{"formula": "Ag2HgSiTe4", "sg": "I-42m", "xc": "LDA", "volume [Å³ per atom]": 29.5}
{"formula": "SnCSi₆", "sg": "P4̄2m, #111", "case": "under uniaxial strain of +2.25% in the [001] direction", "xc": "LDA", "energy relative to the unstrained cell [meV/atom]": 3.098, "uniaxial stress, positive in tension [GPa]": 2.484}
{"formula": "TiWO₅", "sg": "C2, #5", "case": "cell parameters taken from HfWO₅", "xc": "r²SCAN", "hole mass (harmonic mean over directions) [m_e]": 2.450}
{"formula": "W₅Ge₃", "sg": "P6₃/mcm, #193", "case": "cell parameters taken from Ta₅Ge₃", "xc": "r²SCAN", "density of states within about 0.4 eV of the Fermi level [states/eV per atom]": 0.731}
{"formula": "3C-silicon carbide", "case": "uniaxially strained by +2% along [001], zero transverse strain", "xc": "r²SCAN", "mean distance to the nearest neighbour [Å]": 1.899, "shortest distance from Si to its first shell of neighbours [Å]": 1.899, "longest distance from Si to its first shell of neighbours [Å]": 1.899}
{"formula": "Cd2AsI", "sg": "R-3m", "case": "-2% biaxial strain in the (10-10) plane", "xc": "GGA-PBEsol", "density of states within about 0.2 eV of the Fermi level [states/eV per atom]": 0.233, "mean Fermi velocity [10⁵ m/s]": 6.256, "energy relative to the unstrained cell [meV/atom]": 5.337, "mean in-plane stress, positive in tension [GPa]": -1.545}
{"formula": "Cs2FI", "sg": "P4/mbm", "xc": "LDA", "energy of formation [eV per atom]": -2.27}
{"formula": "Hg₂SeTe", "sg": "P4̄m2, #115", "case": "under uniaxial strain of -1.5% in the [001] direction", "xc": "LDA", "lowest optical phonon at the zone centre (negative if imaginary) [cm⁻¹]": 16.05}
{"formula": "AgCu4NiSn2", "sg": "Amm2", "xc": "MACE-MPA-0 (machine-learned potential)", "bulk modulus [GPa]": 104}
{"formula": "Ga2AlInAsSb3", "sg": "Cm", "xc": "LDA", "volume [Å³ per atom]": 27.7}
{"formula": "ScGaAl2N4", "sg": "P3m1", "xc": "GLLB-SC", "theoretical band gap [eV]": 5.08}
{"formula": "Ba2BiTaO6", "sg": "P4/mmm", "xc": "LDA", "density of states within about 0.2 eV of the Fermi level [states/eV per atom]": 0.092}
{"formula": "Sr4MoWCr2O12", "sg": "I4/mmm", "xc": "LDA", "remark": "not the ground state", "lattice constant a [Å]": 5.486, "lattice constant c [Å]": 15.30, "density [g/cm³]": 6.681, "mean distance to the nearest neighbour [Å]": 2.052}
{"formula": "cubic tantalum carbide", "xc": "AM05", "bulk modulus [GPa]": 352, "observed": "bulk modulus 344 GPa (room-temperature experiment of Brown et al. 1966)"}
{"formula": "AuCrO2", "sg": "C2/m", "xc": "GGA-PBEsol", "volume [Å³ per atom]": 11.6}
{"formula": "BaZnF₄ (barium zinc fluoride)", "sg": "R3̄m, #166", "case": "under 10 GPa", "xc": "HSE06@PBE", "theoretical smallest direct gap [eV]": 7.197}
{"formula": "InAlSb₂", "sg": "P4̄m2, #115", "xc": "revPBE", "shear modulus (Hill average) [GPa]": 23.81, "Young's modulus (Hill average) [GPa]": 59.84, "elastic constant C11 [GPa]": 77.46, "elastic constant C12 [GPa]": 16.22, "elastic constant C13 [GPa]": 29.71}
{"formula": "Na2CoNiO4", "sg": "P-3m1", "case": "+1.6% biaxial strain in the (0001) plane", "xc": "GGA-PBEsol", "volume [Å³ per atom]": 9.8}
{"formula": "Sn2S3Se", "case": "sheet", "xc": "GGA-PBEsol", "remark": "doubtful", "mean electron mass [electron masses]": 0.37}
{"formula": "VMn₃O₈", "sg": "R3̄m, #166", "case": "uniaxially strained by +2.25% along [112̄0], zero transverse strain", "xc": "PBE+D3(BJ)", "net moment [μB per atom]": 0.83}
{"formula": "Sn3Si5", "sg": "P3m1", "xc": "GFN1-xTB (tight binding)", "lowest optical phonon at the zone centre (negative if imaginary) [cm⁻¹]": 22.49}
{"formula": "B2 IrAl", "sg": "Pm-3m", "case": "at 8 GPa", "xc": "optB88-vdW", "volume [Å³ per atom]": 13.5}
{"formula": "Li₂SbNbO₆", "sg": "R3̄, #148", "xc": "LDA", "theoretical band gap [eV]": 2.95}
{"formula": "Al₃B₃N₅As", "sg": "Cm, #8", "xc": "GGA-PBEsol", "volume [Å³ per atom]": 10.5}